r²SCAN+D3(BJ) predicts that α-platinum dioxide (space group P6₃mc, No. 186) ((0001)-plane biaxial strain: +1%) has an average volume per atom of 11.8 Å3/atom.

DFT-r2SCAN predicts that CsSnGaF₆ (space group P1, No. 1) (ε_[001] = -2.4%, uniaxial) (remark: doubtful) has an average volume per atom of 18.0 Å3/atom.

SCAN+rVV10 gives α-tin monosulfide (ε_[010] = -0.75%, uniaxial) an average volume per atom of 24.5 Å3/atom. Experiment gives unstrained SnS (Pnma) a volume of 24.54 Å³/atom (diffraction).

HSE06+D3(BJ) predicts that Ca₂SCl₂ (space group P-3m1, No. 164) has an average volume per atom of 24.6 Å3/atom.

DFT-PBEsol predicts that Ta₅Cu (space group Cmmm, No. 65) has an average volume per atom of 16.8 Å3/atom.

MACE-MPA-0 (machine-learned potential) predicts that RhPdZnAl (space group P4mm, No. 99) (at p = 3 GPa) has an average volume per atom of 13.7 Å3/atom.

PET-OMat-S (machine-learned potential) predicts that MgAg₂SnS₄ (space group P-42m, No. 111) ((001)-plane biaxial strain: -3%) has an average volume per atom of 23.8 Å3/atom.

BLYP predicts that W₅Ag (space group Cmmm, No. 65) ((001)-plane biaxial strain: +2%) has an average volume per atom of 17.4 Å3/atom.

optB88-vdW gives InGaP₂ (space group Cmmm, No. 65) an average volume per atom of 24.8 Å3/atom.

DFT-PBEsol gives ScRhS (space group F-43m, No. 216) an average volume per atom of 16.7 Å3/atom.

DFT-PBEsol gives CdHgS₂ (space group C2, No. 5) ((010)-plane biaxial strain: -1.2%) an average volume per atom of 21.6 Å3/atom.

DFT-PBEsol gives Nb₂Mo₄RhPt (space group Pmmm, No. 47) an average volume per atom of 15.6 Å3/atom.

DFT-HSE06 gives CaGeN (space group P4/nmm, No. 129) (ε_[001] = +2%, uniaxial) an average volume per atom of 16.0 Å3/atom.

DFT-HSE06 predicts that In4PNSb2 (space group Amm2) has an average volume per atom of 26.9 Å3/atom.

r²SCAN+rVV10 gives barium zincate (space group P3₁21, No. 152) (ε_[1-100] = -1%, uniaxial) an average volume per atom of 16.5 Å3/atom. As measured, unstrained BaZnO2 (P3121) has a volume of 16.84 Å³/atom (diffraction).

PET-OMat-S (machine-learned potential) gives HfTiPd2W2 (space group Imm2) an average volume per atom of 17.3 Å3/atom.

DFT-r2SCAN predicts that LaAu₂Pt₃ (space group Cmmm, No. 65) has an average volume per atom of 19.6 Å3/atom.

DFT-PBEsol predicts that MgIn₂SnAs₄ (space group I-42m, No. 121) ((001)-plane biaxial strain: +0.5%) has an average volume per atom of 27.9 Å3/atom.

DFT-HSE06 gives NiAs-type titanium arsenide (at p = 8 GPa) an average volume per atom of 16.4 Å3/atom.

HISS predicts that AuTe₂S (space group Cm, No. 8) has an average volume per atom of 27.7 Å3/atom.

DFT-HSE06 gives MgIrSb (space group F-43m) an average volume per atom of 19.9 Å3/atom.

DFT-HSE06 predicts that Si6CGe5 (space group C2) has an average volume per atom of 19.0 Å3/atom.

DFT-PBEsol gives Cu₂Pt₃ (space group P-3m1, No. 164) an average volume per atom of 14.6 Å3/atom.

WC gives MgLuCu2 (space group Fm-3m) an average volume per atom of 16.5 Å3/atom.

DFT-r2SCAN gives Rb₃RhH₆ (space group Fm-3m, No. 225) an average volume per atom of 16.4 Å3/atom.

DFT-r2SCAN predicts that Zn4OTe2S (space group P-42m) has an average volume per atom of 21.3 Å3/atom.

PET-OMAD-S+D3(BJ) (machine-learned potential) predicts that Ca4Si2Se7S (space group Pm) (+1.6% biaxial strain in the (100) plane) has an average volume per atom of 23.7 Å3/atom.

DFT-PBEsol gives Mg4SiGeO8 (space group I-4) an average volume per atom of 11.6 Å3/atom.

DFT (LDA) predicts that Ti₃Rh (space group Pm-3m, No. 221) has an average volume per atom of 15.0 Å3/atom.

SCAN gives IrRuCuAl (space group F-43m, No. 216) an average volume per atom of 12.7 Å3/atom.

r²SCAN+rVV10 gives ScGe₂SbSe₅ (space group Cm, No. 8) an average volume per atom of 24.8 Å3/atom.

GFN1-xTB (tight binding) gives 4H-silicon carbide (space group P6₃mc, No. 186) (at p = 2.5 GPa) an average volume per atom of 11.2 Å3/atom. Measurements on SiC (R3m) at ambient pressure find a volume of 10.36 Å³/atom (diffraction).